Within DFT (PBEsol), UAs (Fm-3m) is found to have a N(E) within ~0.2 eV of E_F of 2.972 states/eV per atom, a mean Fermi velocity ⟨v_F⟩ of 1.223 10⁵ m/s, a spin polarisation near the Fermi level of 71.11 % and a max. atomic spin moment m_s of 1.843 Bohr magnetons. In experiments on it, the ordered moment is 2.2 μB (for U). Within hybrid DFT (HSE06), Y4AgAl3 (P4/mmm) is found to have a N(E) within ~0.2 eV of E_F of 0.432 states/eV per atom.